Computed values

thorium silicate (ThSiO4) [I41/amd] by r²SCAN+rVV10 -> net magnetic moment 0.00 μB per atom
ordered Ga0.5Al0.5P [P-4m2] by optB86b-vdW -> formation energy -0.53 eV per atom
Cs2Pt3S4 [Fmmm] by r²SCAN+rVV10 -> formation energy -0.88 eV per atom
DyCu2Si2 [I4/mmm], H in an interstitial position (H_i) by r2SCAN (remark: 4f moments left out) -> binding energy of one added H atom -0.81 eV, volume that one added H atom takes up 2.9 Å³, change of the cell's net moment with one H atom added 0.00 μB
Na3MgSbTe [P4/nmm] by HSE06 -> calculated band gap 2.12 eV
CaAl4O7 [C2/c], gap: HSE06, wavelength: 589, thickness: 500 by an independent-particle absorption spectrum (r²SCAN+rVV10, shifted to HSE06's gap) -> calculated height of the onset of absorption above the band gap 0.35 eV, spread of the onset of absorption between polarisations 1.13 eV, absorption coefficient at 589 nm 0.00 per μm, limiting solar efficiency of a film 500 nm thick 0.0 %, refractive index at 589 nm 1.62, birefringence at 589 nm 0.022 [observed: refractive index = 1.64 (single crystal, approximate, 0.4% Nd), size of the birefringence = 0.035 (monoclinic, single crystal, at 589 nm)]
LiLa2Th2Te5 [R-3m] by r²SCAN+rVV10 -> volume 31.6 Å³ per atom
ThRu2 [Fd-3m] by PBE -> formation energy -0.29 eV per atom [observed: formation enthalpy = -86.69 kJ/mol (high-temperature direct synthesis calorimetry)]
Ba2BiInSe5 [Cmc21] by r²SCAN+rVV10 -> volume 30.4 Å³ per atom [observed: volume = 30.29 Å³/atom (293 K, diffraction)]
zinc-doped GaSb with a dopant concentration of 10^19.51 cm⁻³, annealed at 400 °C after growth at 400 °C, an anion share of 0.8 and a hydrogen partial pressure of 10^−1 bar by r²SCAN (remark: an upper limit) -> log10 of the compensating charge per cm³ 12
C incorporated into Al38Ga4In6N48 by HSE (32% exact exchange) -> energy over the unstrained binaries 73 meV per cation
BaPbSnF6 [P4/nmm], element: F, temperature: 800, vacancies: 0 by PET-MAD corrected by r²SCAN+rVV10, by classical dynamics -> log10 of F's tracer diffusion coefficient (or its upper limit) at 800 K in the perfect crystal, in dynamics under a potential corrected by DFT -5.77 cm²/s, log ionic conductivity of F (or its upper limit) at 800 K in the perfect crystal -0.55 log₁₀ of S/cm, activation energy of F's diffusion in the perfect crystal, in dynamics under a potential corrected by DFT 0.61 eV
Y7Sn3C2 [I4/mmm] by r2SCAN -> volume 25.0 Å³ per atom
BaOs2SiP [I4mm] by PBE -> net magnetic moment 0.00 μB per atom
Na2WS4 [I-42m] by r²SCAN+rVV10 -> exfoliation energy 17.1 meV/Å², exfoliation energy without the dispersion term 8.0 meV/Å²
platinum on the (111) face of iridium at 150 °C by RPBE -> lowest exchange energy with the second layer 0.62 eV
Hg2InTaO6 [R-3] by r²SCAN+rVV10 -> net magnetic moment 0.00 μB per atom
strontium disilicide (SrSi2) [P-3m1], (11-20) facet by PBE -> work function 3.40 eV
BaNiGa2 [Cmcm] by r2SCAN -> volume 21.9 Å³ per atom
lanthanum oxysulfate (La2O2(SO4)) [C2/c] by r2SCAN -> hole self-trapping energy 0.76 eV, depth of the self-trapped hole's level 2.13 eV
EuHfP2 [R-3m] by r2SCAN -> density 7.63 g/cm³, energy above competing phases -134 meV/atom, cohesive energy 5.35 eV/atom, states at Fermi level 0.48 per eV per atom
−1.5%-strained Al35Ga10In3N48 containing C as an impurity by r²SCAN (Freysoldt) -> (+/−) depth 0.516 eV, correlation energy U -0.180 eV, optical ionisation energy 2.02 eV
0.95-micron-thick AlGaAs2 with 1E15/cm³ doping by PBEsol -> energy above the binaries 4.4 meV per atom
YCuOSe [P4/nmm] by r²SCAN+rVV10 -> calculated band gap 1.80 eV [observed: optical gap = 2.58 eV (polycrystal, bulk)]
rhombohedral perovskite BiAlO3 by HSE06 -> calculated band gap 4.10 eV
In(IO3)3 [P63] by HSE06+D3 -> calculated band gap 5.05 eV
La2OsSiAs [C2/m] by r2SCAN -> density 8.09 g/cm³, energy above competing phases 198 meV/atom, cohesive energy 5.67 eV/atom, states at Fermi level 0.52 per eV per atom
GaAs grown at 1000 °C (anion share 0.67) with Be at a doping level of 10^20.6 cm⁻³ by HSE (33% exact exchange) with charged-cell correction -> acceptor level 0.0205 eV
ScTaF8 [Pm-3m] by r²SCAN+rVV10 -> formation energy -3.64 eV per atom
TlCuIn2Se4 [R3m] by r2SCAN -> formation energy -0.56 eV per atom
Y2ScNi2 [R-3] by BEEF-vdW -> formation energy -0.40 eV per atom
IrPd2Zn3 [Cmmm] by r2SCAN -> formation energy -0.50 eV per atom